V2TaNbC4 (P4/mmm, tetragonal) by DFT (PBEsol) → mean atomic volume 10.0 A^3/atom
Mg2C (dimagnesium carbide) (Fm-3m, cubic) by DFT (PBEsol) → mean atomic volume 13.3 A^3/atom
CrB-type calcium monosilicide, pressurized to 6 GPa by DFT (PBE) → mean atomic volume 21.7 A^3/atom [experimental value: CaSi (Cmcm) at ambient pressure: volume 24.22 Å³/atom (diffraction)]
zinc-blende aluminum antimonide, uniaxial strain ∥ [110]: +1.5% by PBE+D3 → mean atomic volume 29.9 A^3/atom [experimental value: unstrained AlSb (F-43m): volume 28.86 Å³/atom (diffraction)]
B2NP (P3m1, trigonal), uniaxial strain ∥ [1-100]: +2.4% by GFN1-xTB (tight binding) → mean atomic volume 9.1 A^3/atom
B2 cobalt aluminide (Pm-3m, cubic), biaxially strained by -1.6% in the (001) plane by DFT (PBEsol) → mean atomic volume 11.1 A^3/atom
TaN (P-62m), at 3 GPa by DFT (r2SCAN) → mean atomic volume 11.3 A^3/atom [experimental value: TaN (P-62m) at ambient pressure: volume 11.34 Å³/atom (diffraction)]
NaCl-type tin arsenide, pressurized to 1.5 GPa by WC → mean atomic volume 22.9 A^3/atom
alpha-gallium nitride, biaxially strained by -3% in the (0001) plane by DFT (PBE) → mean atomic volume 11.6 A^3/atom [experimental value: unstrained GaN (P63mc): volume 11.52 Å³/atom (diffraction)]
ZrTaC2 (P4/nmm) by DFT (PBEsol) → mean atomic volume 11.8 A^3/atom
BeCdZnTe3 (P3m1) by PET-OMAD-S (machine-learned potential) → mean atomic volume 28.0 A^3/atom
ordered Sc0.5In0.5N (P-4m2, tetragonal), biaxially strained by +0.5% in the (001) plane by DFT (PBEsol) → mean atomic volume 14.8 A^3/atom
bcc niobium, biaxially strained by -1.5% in the (001) plane by MACE-MPA-0 (machine-learned potential) → mean atomic volume 18.0 A^3/atom [experimental value: unstrained Nb (Im-3m): volume 17.98 Å³/atom (diffraction)]
L12 scandium trialuminide, pressurized to 5 GPa by DFT (PBEsol) → mean atomic volume 16.1 A^3/atom
WC-type molybdenum phosphide by DFT-LDA → mean atomic volume 13.9 A^3/atom [experimental value: volume 14.35 Å³/atom (diffraction)]
L12 Pt3Cu (Pm-3m) by PET-OMat-S (machine-learned potential) → mean atomic volume 14.7 A^3/atom
RbAg3Br4 (Pm-3m, cubic) by PET-OMAD-S (machine-learned potential) → mean atomic volume 26.7 A^3/atom
CaF2-type platinum dialuminide by DFT (PBE) → mean atomic volume 17.5 A^3/atom [experimental value: volume 17.20 Å³/atom (diffraction)]
antifluorite lithium oxide by DFT (PBEsol) → mean atomic volume 8.0 A^3/atom [experimental value: volume 8.23 Å³/atom (diffraction)]
CaMg2Sb2 (P-3m1, trigonal), biaxially strained by +0.5% in the (0001) plane by PET-OMAD-S+D3(BJ) (machine-learned potential) → mean atomic volume 26.5 A^3/atom [experimental value: unstrained CaMg2Sb2 (P-3m1): volume 28.51 Å³/atom (diffraction)]
Sc4NiPd3Sb4 (P-43m) by PET-OMAD-S (machine-learned potential) → mean atomic volume 20.2 A^3/atom
berndtite (tin disulfide) (P-3m1, trigonal), biaxially strained by -1% in the (0001) plane by DFT-LDA → mean atomic volume 21.5 A^3/atom
rock-salt lead telluride by DFT (PBEsol) → mean atomic volume 33.2 A^3/atom [experimental value: volume 33.73 Å³/atom (diffraction)]
cubic sodium sulfide, biaxially strained by +2% in the (001) plane by DFT (PBEsol) → mean atomic volume 23.5 A^3/atom [experimental value: unstrained Na2S (Fm-3m): volume 23.39 Å³/atom (diffraction)]
graphite (C) (P63/mmc), -1.2% biaxial strain in the (0001) plane by rev-vdW-DF2 → mean atomic volume 8.4 A^3/atom [experimental value: unstrained C (P63/mmc): volume 8.82 Å³/atom (diffraction)]
chalcopyrite GaP0.5As0.5 by DFT-LDA → mean atomic volume 20.7 A^3/atom
A15 Zr3Au by PET-OMAD-S (machine-learned potential) → mean atomic volume 20.2 A^3/atom [experimental value: volume 20.64 Å³/atom (diffraction)]
C15 SrIr2, biaxially strained by +3% in the (001) plane by DFT (PBEsol) → mean atomic volume 19.1 A^3/atom
β-cristobalite silica (I-42d, tetragonal) by BKS (force field) (remark: doubtful) → mean atomic volume 16.9 A^3/atom [experimental value: SiO2 (P3121): volume 12.62 Å³/atom (diffraction)]
rock-salt strontium telluride (Fm-3m, cubic) by DFT (PBE) → mean atomic volume 37.9 A^3/atom
Mg3Sb2 (P-3m1) by DFT (r2SCAN) → mean atomic volume 26.2 A^3/atom [experimental value: volume 26.18 Å³/atom (diffraction)]
Heusler LiPd2Ge (Fm-3m) by PET-OMAD-S (machine-learned potential) → mean atomic volume 13.4 A^3/atom